SCAN run on zinc-blende hafnium carbide (F-43m) finished: atomic volume = 16 Å³/atom
DFT (PBE) run on InScN2 (P4/mmm) finished: atomic volume = 12 Å³/atom
DFT (PBEsol) run on alpha-titanium (P63/mmc) finished: atomic volume = 17 Å³/atom; vs lab value: volume = 17.64 Å³/atom (diffraction)
PBE+D3(BJ) run on β-InSe (P63/mmc) finished: atomic volume = 29 Å³/atom
DFT (PBEsol) run on KNa4AgSb2 (R-3m) finished: atomic volume = 29 Å³/atom
DFT (PBEsol) run on HfTiO2 (P321) finished: atomic volume = 11 Å³/atom
PET-OMAD-S (machine-learned potential) run on ZnIn2SnO6 (P-6m2) finished: atomic volume = 13 Å³/atom
DFT (PBEsol) run on TaNbO5 (Pmc21), biaxially strained by -0.75% in the (001) plane finished: atomic volume = 17 Å³/atom